| crystal | space group | case | method | calculated energy gap [eV] | expt. |
|---|---|---|---|---|---|
| CSi$_{4}$ | R3m, No. 160 | - | PBE | 0.00 | Si0.8C0.2 (alloy, amorphous): band gap = 2.0 eV (film, plasma-deposited from SiH4 and C2H4) |
| zinc blende InAs | - | -3% biaxial (001) strain at constant perpendicular cell length | revPBE+D3(BJ) | 0.00 | unstrained InAs (F-43m): band gap = 0.36 eV |
| rock salt AgCl | - | +3% [001]/[110] shear strain | GW (G0W0 from PBE) | 2.10 | unstrained AgCl (Fm-3m): band gap = 3.25 eV |
| AuAsO$_{2}$ | P4mm, No. 99 | - | WC | 0.00 | - |
| HgCdPCl | Pmm2, No. 25 | (010)-plane biaxial strain: -1.2% | HSE06@PBE | 1.56 | - |
| In2Ga2SSe3 | P3m1 | +1.5% uniaxial strain along [1-100] | GW (G0W0 from PBEsol) | 0.78 | - |
| CaCuZrO4 | I4mm | - | r2SCAN | 0.00 | - |
| Ta$_{2}$NaKS$_{6}$ | P4/mmm, No. 123 | - | HSE06 | 0.00 | - |